Computed values

[PET-MAD-S 1.6+D3(BJ) (machine-learned potential)] AuCsIRb in F4̄3m, #216: min. optical phonon freq. at Γ (imag. as negative) = 42.98 cm-1
[r2SCAN+rVV10] CaCd₂PdPt in Cmcm, #63, on the lattice of CaMg2PdPt: density of states within about 0.2 eV of the Fermi energy = 0.331 states/eV per atom
[HSE06] AgHgO₄P in Pc, #7: calculated VBM–CBM gap = 2.66 eV
[PBEsol] Bi₂O₂Se (bismuth oxyselenide) in I4/mmm, #139, +3% biaxial strain in the (110) plane, other dimensions held: nearest-neighbor distance averaged over all atoms = 2.534 Å, distance from oxygen to the closest atom in its first coordination shell = 2.339 Å, maximum distance from O to its first-shell neighbors = 2.339 Å
[HSE06] MnPtF6 in R-3, +3% uniaxial strain along [11-20]: a = 5.381 Å, c-axis length = 13.83 Å, ρ_calc = 5.171 g/cm3, nearest-neighbor distance averaged over all atoms = 1.955 Å, distance from platinum to the closest atom in its first coordination shell = 1.934 Å, maximum distance from Pt to its first-shell neighbors = 1.935 Å [lab value: unstrained MnPtF6 (LiSbF6 type, R-3): density 5.64 g/cm³ (powder); unstrained MnPtF6 (R-3): a = 5.09, c = 14.23 Å]
[HSE06] ordered Ga₀.₇₅Al₀.₂₅P₀.₂₅As₀.₇₅ in Pmm2, #25, +0.5% biaxial strain in the (001) plane: calculated VBM–CBM gap = 1.90 eV
[MACE-MPA-0 (machine-learned potential)] MoCu4 in R-3m, on the lattice of MoPd4 (remark: without LO-TO splitting): ω_max(Γ) = 147 cm-1
[WC] CuLaY₂ in P4mm, #99: formation energy per atom = -0.01 eV/atom
[TM] tetragonal perovskite potassium metaniobate: mean atomic volume = 13.0 Å^3/atom [lab value: volume 12.98 Å³/atom (diffraction)]
[r2SCAN] CSi₂ in P2/m, #10: average distance from the C site to its 4 nearest neighbors = 1.811 Å
[PBEsol] NNaSe₃ in R3̄c, #167: calculated VBM–CBM gap = 0.00 eV
[HSE06] Si4C3Ge in I-42m, at 2.5 GPa: calculated VBM–CBM gap = 0.78 eV
[r2SCAN] zircon-type lutetium vanadate in I4₁/amd, #141: a = 7.016 Å, c-axis length = 6.215 Å, ρ_calc = 6.294 g/cm3, nearest-neighbor distance averaged over all atoms = 1.795 Å, distance from oxygen to the closest atom in its first coordination shell = 1.705 Å, maximum distance from O to its first-shell neighbors = 1.705 Å [lab value: a = 7, c = 6.21 Å (ZrSiO4 type), density 6.266 g/cm³ (zircon-type, single crystal, 296 K, X-ray density, single-crystal X-ray diffraction)]
[r2SCAN] AsIn₆P₅ in P4̄m2, #115: min. optical phonon freq. at Γ (imag. as negative) = 45.25 cm-1, lattice thermal conductivity (κxx + κyy + κzz)/3 at 300 K = 35.71 W/mK, in-plane (⊥ c) lattice thermal conductivity at 300 K = 39.08 W/mK, isotropic average of the lattice thermal conductivity tensor at 300 K in the absence of isotopic disorder = 35.86 W/mK
[HLE17] Mg₃NSb in Pm3̄m, #221, at 4 GPa: calculated VBM–CBM gap = 1.35 eV [lab value: Mg3NSb (Pm-3m): smallest direct gap 1.3 eV (film, 295 K, optical absorption onset)]
[PET-OMat-S (machine-learned potential)] ordered In₀.₂₅Ga₀.₅Al₀.₂₅Sb in Amm2, #38: formation energy per atom = -0.12 eV/atom
[r2SCAN] AlB₃Ga₂N₂P₄ in Cm, #8: calculated VBM–CBM gap = 0.46 eV
[rev-vdW-DF2] ordered Ba₀.₅Ca₀.₅NiSi in P4mm, #99: density of states within about 0.2 eV of the Fermi energy = 0.754 states/eV per atom
[HSEsol+SOC] Cu₄NiPd in P4/mmm, #123: density of states within about 0.2 eV of the Fermi energy = 0.291 states/eV per atom
[PBEsol] ordered PbSnS₁.₅Te₀.₅ in Cm, #8: formation energy per atom = -0.44 eV/atom
[PBEsol] IrNaS₂ in P3̄m1, #164 (remark: without LO-TO splitting): ω_max(Γ) = 344 cm-1
[GFN1-xTB (tight binding)] AsB₄N₂P in P3m1, #156: min. optical phonon freq. at Γ (imag. as negative) = 128.2 cm-1
[r2SCAN] ordered Zn₂AsI₀.₅Br₀.₅ in I4̄, #82, +1.6% biaxial strain in the (100) plane: c-axis length = 12.09 Å, ρ_calc = 4.852 g/cm3, nearest-neighbor distance averaged over all atoms = 2.485 Å, distance from iodine to the closest atom in its first coordination shell = 2.852 Å, maximum distance from I to its first-shell neighbors = 2.865 Å, ε⊥ (normal to the (100) plane) = -2.005 %
[PBEsol] HfMoPtTi in I4/mmm, #139: mean atomic volume = 16.5 Å^3/atom
[MACE-MPA-0 (machine-learned potential)] Cr4Zn in I4/m: formation energy per atom = 0.16 eV/atom
[HSE06] Bi2Si2O7 in C2/m: electron effective mass = 0.73 m_0
[PBEsol] ordered Mg₀.₅Cd₀.₅S₀.₂₅Se₀.₇₅ in P3m1, #156, +2% biaxial strain in the (11-20) plane: strain energy = 4.664 meV per atom, average in-plane stress (tensile positive) = 1.452 GPa
[PBEsol] Al₃Ga₂Rh in Immm, #71: bulk modulus B0 = 105 GPa
[r2SCAN+D3(BJ)] Cu₃Se₃TaTe in R3m, #160: hole eff. mass (directional harmonic avg.) = 0.546 m_0
[HSE06] tetragonal rutile tin(IV) oxide, +1.2% biaxial strain in the (110) plane: calculated minimum direct energy gap = 2.538 eV [lab value: unstrained SnO2 (rutile, P42/mnm): band gap 3.7 eV]
[PBEsol] CoMo₄Si in I422, #97: second-order elastic constant C33 = 377.6 GPa, second-order elastic constant C44 = 137.3 GPa, ħω_p (directional average) = 3.005 eV, ħω_p,ab = 3.077 eV, ħω_p,c = 2.856 eV, direction-averaged resistivity scaling figure of merit (ρ0λ) = 14.19 10⁻¹⁶ Ω m²
[r2SCAN] AlAs₅BGa₃ in R3m, #160 (remark: without LO-TO splitting): ω_max(Γ) = 628 cm-1